At the r²SCAN level, a (211)-oriented Ti6ZnSb surface (space group Pm-3) shows a work function Φ of 3.6 eV.
According to r²SCAN+rVV10, KNdTe4 (space group P4/nbm) has a B_0 of 30 GPa.
According to vdW-DF-cx, Mg2P2Se6 (space group R-3) has a net magnetic moment μ of 0.0 μB per atom.
According to r²SCAN, Ba4(CN2)N2 (space group Pnma) has a shear modulus of 16 GPa and an E of 42 GPa.
At the the study of a defect (r²SCAN+rVV10, against HSE06's band edges) level, a N substitutional on S in HgCd2S3 (space group Cc) shows a defect formation energy at mid-gap under the most favorable growth conditions of 4.02 eV.
According to r²SCAN, Ti4Cu2In5 (space group I4/mmm) has a net magnetic moment μ of 0.0 μB per atom.
According to r²SCAN, Ag24CuP23S24 (space group Cm) has a crystal density of 4.59 g cm⁻³, an energy above the lowest-energy combination of other phases of 53 meV per atom and an atomisation energy per atom of 3.22 eV atom⁻¹.
According to r²SCANh, Mg8Cd15ZnS24 (space group P1) has a computed band gap E_g of 3.0 eV.
According to r²SCANh, Be8PbGe7As4P12 (space group P1) has a computed band gap E_g of 1.2 eV.
According to r²SCAN, a (111)-oriented Zr8N5 surface (space group C2/m) has a surface formation energy of 2.1 J/m2.
At the r²SCAN level, Cu2ZrSe3 (space group C2/m) shows a formation energy of -0.9 eV atom⁻¹.
At the a hydrogen-like model (on r²SCAN+rVV10's band mass) level, a Na substitutional on Hg in AgHg2InS4 (space group Cm) (remark: a hydrogen-like estimate) shows an E_A − E_V of 0.02 eV and a depth ΔE of the deepest defect level from the closer of E_c and E_v of 0.02 eV.
According to r²SCAN+rVV10, a (10-2)-oriented KTlS surface (space group P21/m) has a surface formation energy of 0.3 J/m2.
According to r²SCAN, SmNi4Si (space group Cmmm) (remark: 4f moments left out) has a net magnetic moment μ of 0.0 μB per atom.
According to band alignment in G0W0 (on r²SCAN's bands), the (100) surface of TlF (space group Pbcm) has an ionisation energy of the most stable surface (G₀W₀) of 7.03 eV and an electron affinity from one-shot GW of 2.41 eV.
At the r²SCAN level, K2Na2Gd4Nb2O13 (space group C2/c) shows a formation energy of -3.1 eV atom⁻¹.
At the r²SCAN level, Zr5CSb3 (space group P63/mcm) shows a crystal density of 7.70 g cm⁻³, an energy above the lowest-energy combination of other phases of -10 meV per atom, an atomisation energy per atom of 5.72 eV atom⁻¹ and a total DOS at the Fermi energy of 0.69 per eV per atom.
According to r²SCAN+rVV10, Zr3Se3S (space group Cm) has a computed band gap E_g of 0.0 eV.
According to r²SCAN, Fe7RhSe16 (space group R-3) has a computed band gap E_g of 0.0 eV.
At the r²SCAN level, CaSnO3 (calcium tin oxide) (space group R-3) shows a net magnetic moment μ of 0.0 μB per atom.
According to r²SCAN, RaCoO2 (space group Cmcm) (remark: the magnetic order is undecided) has a net magnetic moment μ of 0.0 μB per atom.
According to r²SCAN, ErTiSb (space group I4/mmm) has a shear modulus of 49 GPa and an E of 123 GPa.
At the r²SCAN level, SrIrO3 (space group Cmcm) shows a B_0 of 173 GPa. Experiment gives SrIrO3 (Pnma) a bulk modulus of 187.1 GPa.
According to HSE06+D3, Bi2SnSe4 (space group R-3m) has a net magnetic moment μ of 0.0 μB per atom.